First-principles data

Task: estimate the GW (G0W0@PBE) result for half-Heusler LiMgP (F-43m).
Answer: calculated energy band gap 2.33 eV
Experimentally, it has a band gap of 2.43 eV (optical).

Task: estimate the HSE06 result for hexagonal KZnP (P63/mmc).
Answer: calculated energy band gap 1.68 eV

Q: What does PBE0@PBE give for beta-cristobalite silicon dioxide (I-42d) (+2% uniaxial strain along [001], other dimensions held)?
A: The calculated energy band gap is 8.29 eV.
Measurements on unstrained SiO2 (amorphous) find a band gap of 8.9 eV (approximate).

Task: estimate the mBJ result for tetragonal GaAl2P2As (I-4m2).
Answer: calculated energy band gap 2.29 eV

Task: estimate the PBE result for β-silicon carbide (+5.4% shear strain between [001] and [110]).
Answer: calculated energy band gap 1.01 eV
As measured, unstrained SiC (β (cubic, 3C), F-43m) has a band gap of 2.3 eV.

Q: What does HSE06@PBE give for tetragonal ordered Sn0.125Si0.875 (P-4m2)?
A: The calculated energy band gap is 0.79 eV.

Task: estimate the PBEsol result for A15 Ta3Au (Pm-3n).
Answer: calculated energy band gap 0.00 eV
In the lab, Ta3Au (Pm-3n) shows a band gap of 0 eV (A15, a metal, no gap).

Q: What does LDA (VWN) give for GaBAs2 (P-4m2) (+2.4% biaxial strain in the (001) plane)?
A: The calculated energy band gap is 0.59 eV.

Task: estimate the GW (G0W0@PBE) result for cubic perovskite caesium cadmium bromide (Pm-3m).
Answer: calculated energy band gap 1.88 eV
As measured, CsCdBr3 (P63/mmc) has an optical gap of 4.1 eV (experimental value quoted from earlier work).

Task: estimate the WC result for rock salt scandium monoselenide.
Answer: calculated energy band gap 0.00 eV

Task: estimate the HSE06@PBE result for monoclinic ordered MgTe0.5Se0.5 (Cm).
Answer: calculated energy band gap 2.87 eV

Task: estimate the GLLB-SC result for calcium acetylide-I (I4/mmm) (-1.5% uniaxial strain along [110]).
Answer: calculated energy band gap 3.02 eV